Computed values

the yttrium palladium germanide Y3Pd7Ge2 (I4/mmm) was studied in DFT-r2SCAN, where its ω_p equals 3.47 eV, its square root of the mean-square Fermi velocity equals 4.01 ×10⁵ m/s, its ρλ equals 18.4 ×10⁻¹⁶ Ω m², its lowest free-carrier plasma energy equals 2.98 eV, its largest principal value of ω_p equals 3.69 eV and its ρλ product along the best axis equals 15.4 ×10⁻¹⁶ Ω m². Within r2SCAN+rVV10, C10H9ClN2O4 (P2_1) is found to have a number of electrons in occupied 2p states per N atom of 2.9, a DOS-weighted average of E − E_VBM over occupied N 2p states of -6.12 eV, a number of electrons in occupied 3p states per Cl atom of 5.1 and a DOS-weighted average of E − E_VBM over occupied Cl 3p states of -2.35 eV. Cs3TbY2S6 (C2/m) was studied in r2SCAN+rVV10 shifted to the HSE06 gap (remark: 4f levels left out), where its direct optical absorption onset E_onset at 1 μm⁻¹ equals 3.62 eV, its theoretical absorption onset relative to the band gap equals 0.58 eV, its direct optical absorption onset E_onset at 10 μm⁻¹ equals 3.77 eV, its direct absorption coefficient at 589 nm equals 0.00 per μm and its ideal PCE at 0.5 μm absorber thickness (direct transitions only) equals 0.7 %. Within r2SCAN+rVV10, the radium hafnium selenide RaHfSe3 (C2/m) is found to have a first-neighbor distance r(Hf–Se) of 2.66 Å and a first-neighbor distance r(Ra–Se) of 3.41 Å. Within r2SCAN with spin–orbit coupling, Hf3Mn3Ge2Si (P-62m) is found to have a MAE density of -2.97 MJ/m³, a magnetic anisotropy energy (MAE) of -0.90 meV per magnetic atom and a spin contribution to the magnetization of 0.65 T. Y3Sb2S (P-3m1) was studied in r2SCAN+rVV10 (remark: metallic, and in good metals electrons carry most of the heat), where its electronic thermal conductivity at room temperature from the Wiedemann–Franz law (r2SCAN) equals 18 W m⁻¹ K⁻¹, its bulk modulus divided by modulus of rigidity equals 1.59, its longitudinal elastic wave velocity (v_l) equals 4.91 km s⁻¹, its S-wave velocity V_S equals 2.87 km s⁻¹, its Debye velocity equals 3.18 km s⁻¹, its θ_Debye equals 318 K and its theoretical minimum κ_L equals 0.67 W m⁻¹ K⁻¹. Within DFT-r2SCAN, Ta8Nb2Au (C2/m) (remark: metallic, and in good metals electrons carry most of the heat) is found to have a bulk modulus divided by modulus of rigidity of 3.38, a longitudinal elastic wave velocity (v_l) of 4.24 km s⁻¹, a S-wave velocity V_S of 1.95 km s⁻¹, a Debye velocity of 2.20 km s⁻¹, a θ_Debye of 251 K and a theoretical minimum κ_L of 0.66 W m⁻¹ K⁻¹. Within r2SCAN+rVV10, SnTeS4 (C2/m) is found to have an effective mass of electrons along the crystallographic c axis of 0.32 m₀, an effective mass of electrons along the crystallographic b axis of 0.52 m₀ and a conduction-band effective mass along the bc-plane normal of 1.1 m₀. Within DFT-r2SCAN, the La-Ir-Zn compound La3Ir4Zn7 (C2/m) is found to have a La 5d partial density of states at the Fermi level per eV per La atom of 0.63, a La 4f partial density of states at the Fermi level per eV per La atom of 0.079, an Ir 5d partial density of states at the Fermi level per eV per Ir atom of 0.38 and a Zn 3d partial density of states at the Fermi level per eV per Zn atom of 0.009. Measurements on ThOS (P4/nmm) find a density of 8.78 g/cm³ (PbFCl type, X-ray density) and a bulk modulus of 201 GPa. ThOS (P4/nmm) was studied in DFT-r2SCAN, where its shear modulus G equals 68.3 GPa, its modulus of elasticity in tension equals 177 GPa, its Poisson's coefficient ν equals 0.29, its calculated density equals 8.68 g/cm3, its inverse volume compressibility equals 143 GPa and its A^U equals 0.16. Na5NdW4O16 (I41/a) was studied in DFT-r2SCAN, where its volume per atom equals 14.7 Å³/atom. Within DFT-r2SCAN, Rb4Nb2Si8O23 (P-1) is found to have a mean atoms-in-molecules (AIM) basin volume for Rb of 27.0 Å^3, a mean atoms-in-molecules (AIM) basin volume for Nb of 9.1 Å^3, a mean atoms-in-molecules (AIM) basin volume for Si of 2.7 Å^3 and a mean atoms-in-molecules (AIM) basin volume for O of 17.3 Å^3. the lithium thallium rhodium fluoride LiTl2Rh3F12 (R-3m) was studied in DFT-r2SCAN, where its ΔH_f equals -2.01 eV per atom. Experimentally, YRh4B4 (P42/nmc) has a Debye temperature of 505 K (calorimetric, low-temperature specific heat). Within DFT-r2SCAN, the yttrium rhodium boride YRh4B4 (P4_2/nmc) (remark: metallic, and in good metals electrons carry most of the heat) is found to have a Wiedemann–Franz estimate of κ_e at room temperature of 9.9 W m⁻¹ K⁻¹, a bulk modulus divided by modulus of rigidity of 2.40, a longitudinal elastic wave velocity (v_l) of 6.62 km s⁻¹, a S-wave velocity V_S of 3.42 km s⁻¹, a Debye velocity of 3.83 km s⁻¹, a θ_Debye of 504 K and a theoretical minimum κ_L of 1.5 W m⁻¹ K⁻¹. Within DFT-r2SCAN, the Fe-Pd-Au compound FePd4Au3 (P4/mmm) is found to have a real permittivity ε′ at 633 nm of -10 and an imaginary part of the dielectric function at 633 nm of 18. Within r2SCAN+rVV10 shifted to the HSE06 gap, the cadmium protactinium bromide CdPaBr6 (C2/m) is found to have a n (E ∥ b, λ = 589 nm) of 1.91, a refractive index at 589 nm at 54° to the c axis of 1.95 and a principal refractive index at 589 nm (34° from a) of 1.97.